Calculations on a slab model of the (100) surface of In3Ru (about 7 Å thick, with Cd for the outermost In) with HSEsol+SOC yield a calculated band gap of 0.00 eV.
Calculations on Ga4MgSr [P-6m2, no. 187] with PET-OMat-S (machine-learned potential) yield a formation energy of -0.32 eV per atom.
Calculations on the (110) surface of Fe3Co2Ni3 [P4mm] (6.9 Å film) with HSE yield a density of states within about 0.2 eV of the Fermi level of 0.280 states/eV per atom, a spin polarisation near the Fermi level of -23.73 % and a largest spin moment on one atom of 3.327 μB.
With GGA-PBEsol, we obtain for the (111) facet of ReRb2I6 [Fm-3m, no. 225] (19.4 Å film) (remark: not the ground state) a net magnetic moment of 0.33 μB per atom.
Calculations on GaIn3TeS3 [Pm, no. 6] with r²SCAN yield a formation energy of -0.59 eV per atom.
Calculations on the (100) surface of LaCo2AsN [Cmcm] (7.5 Å film) with r²SCAN yield a mean distance to the nearest neighbour of 2.064 Å, a distance between the film's outermost nuclei of 5.927 Å and a shortest distance between two atoms of 1.728 Å.
With HSE, we obtain for BaPb2SrO4 [Cmmm] a bulk modulus of 91 GPa.
With PET-MAD-S 1.6 (machine-learned potential), we obtain for a Pt atom occupying an Ir lattice site (next to 12 Ir) in Ir3Ru [P-6m2, no. 187] (1 in 27) a substitution energy of 0.20 eV.
With BEEF-vdW, we obtain for a neutral N-on-Ag antisite in Mn3AgN [P-4m2] (30-atom cell) a density of states within about 0.4 eV of the Fermi level of 0.765 states/eV per atom, a spin polarisation near the Fermi level of 4.29 %, a net spin moment of the cell of 0.403 μB and a largest spin moment on one atom of 3.500 μB.
Calculations on a nanosheet of In2SiS3 [P-1, no. 2] (3 layers) with HISS (remark: doubtful: the k-points may have missed a band edge, or a crossing of bands) yield an electron affinity of 2.77 eV.
Calculations on RuCd11Te12 [C2, no. 5] with AM05 (remark: doubtful: the moment doesn't fit the electron count, so bands are partly filled on this k-mesh) yield a largest spin moment on one atom of 1.177 μB.
With HSE03, we obtain for a Re atom occupying a Nb lattice site in Nb3Te [Pm-3n, no. 223] (1 in 24) a density of states within about 0.4 eV of the Fermi level of 0.461 states/eV per atom.
Calculations on RbNiBr3 [P63/mmc] with HSE (remark: not the ground state) yield a net magnetic moment of 0.40 μB per atom.
Calculations on LiScIrSb [F-43m] with vdW-DF3-opt2 yield a calculated band gap of 0.72 eV.
Calculations on Pt2HfMgSr [I-4m2, no. 119] with GGA-PBEsol (remark: without LO-TO splitting) yield a highest zone-center phonon frequency of 297 cm⁻¹.
With LDA, we obtain for NiTi2 [Fd-3m, no. 227] (remark: doubtful: it includes the strain energy of another functional's geometry) a formation energy of -0.27 eV per atom. Experiment gives NiTi2 (Fd-3m) a formation enthalpy of -75.9 kJ/mol (solution calorimetry in liquid Al).
With HSE, we obtain for a neutral Pd vacancy in Sc4PdNi2Cu [R-3m] (32-atom cell) a density of states within about 0.4 eV of the Fermi level of 0.540 states/eV per atom.
Calculations on Al6NiCuTi4 [P-3m1, no. 164] with GGA-PBEsol yield a density of states within about 0.4 eV of the Fermi level of 0.863 states/eV per atom, a spin polarisation near the Fermi level of -6.77 %, a shear modulus (Hill average) of 94.75 GPa, a Young's modulus (Hill average) of 228.8 GPa, a largest spin moment on one atom of 0.425 μB and an energy of mixing from Ti2NiAl3 and Ti2CuAl3 in the P63/mmc structure of -1.525 meV/atom.
With SG4, we obtain for the (11-20) facet of BiHgAs [R3m, no. 160] (6.0 Å film) (remark: doubtful: the gap is so narrow that the bands may be crossed or inverted) a calculated smallest direct gap of 0.107 eV.
Calculations on a neutral interstitial O atom in In3N2P [Cc, no. 9] (36-atom cell) with r2SCAN+D3(BJ) yield a calculated gap between filled and empty levels of 0.022 eV.
Calculations on Au2CuSn3 [Cmcm] with HSE yield a bulk modulus of 81 GPa.
With HISS, we obtain for MnInF3 [C2/m, no. 12] (remark: not the ground state) a calculated band gap of 3.43 eV.
With HSE12+SOC, we obtain for ZnIr2Zr [Fm-3m, no. 225] a density of states within about 0.2 eV of the Fermi level of 0.045 states/eV per atom.
With GGA-PBEsol, we obtain for ZrHfN [P2/m, no. 10] a density of states within about 0.4 eV of the Fermi level of 0.713 states/eV per atom, a shear modulus (Hill average) of 68.48 GPa, a Young's modulus (Hill average) of 181.1 GPa, an energy of mixing from Hf2N and Zr2N in the P-3m1 structure of -1.888 meV/atom, a Poisson's ratio (Hill average) of 0.322 and a longitudinal speed of sound in a polycrystal of 5.085 km/s.